Computed values

Compound	Symmetry	Functional	Volume [Å³ per atom]	expt.
B2 YZn	Pm3̄m, #221	LDA	20.9	volume = 22.56 Å³/atom (diffraction)